Simulation summary

- Mg6Zr3Sc5 (Amm2, #38), Amm2 ordered phase, 25% dissimilar pairs: PBEsol volume 22.8 Å³ per atom
- perovskite KZnF3: PBEsol volume 13.4 Å³ per atom [lab value: volume = 13.29 Å³/atom (diffraction)]